When C7Ca6MgO21 (R-3) is calculated with DFT (r2SCAN), the V/N is 11.7 Å^3/atom.
When LiCu2VS4 (P-42m) is calculated with hybrid DFT (HSE06), the V/N is 22.1 Å^3/atom.
We ran r2SCAN+rVV10 on Pd4Cu2AgH3 (I4mm) and found that its V/N is 10.6 Å^3/atom.
We ran optB86b-vdW on Bi2Te3 (C2/m) and found that its V/N is 33.9 Å^3/atom. Experiment gives Bi2Te3 (R-3m) a volume of 33.87 Å³/atom (diffraction).
We ran DFT (r2SCAN) on C3Hf4 (C2/m) and found that its V/N is 14.2 Å^3/atom.
When CaLuAgTe3 (R3m) is calculated with DFT (r2SCAN), the V/N is 31.6 Å^3/atom.
We ran hybrid DFT (HSE06) on Ge3Si (P-4m2) and found that its V/N is 22.1 Å^3/atom.
When Sr2LuS3 (P-3m1) is calculated with DFT (r2SCAN), the V/N is 24.2 Å^3/atom.
When As2BiCs5Si (Pnma) is calculated with DFT (r2SCAN), the V/N is 43.8 Å^3/atom.
We ran DFT (r2SCAN) on AlF2Na5O8P2 (P-3) and found that its V/N is 11.5 Å^3/atom.
We ran DFT (r2SCAN) on FePt2Sc (P4/mmm) and found that its V/N is 15.4 Å^3/atom.
When KCuFe(PO4)2 (P21/c) is calculated with r2SCAN+U, the V/N is 12.5 Å^3/atom. Experiment gives it a volume of 12.39 Å³/atom (293 K, diffraction).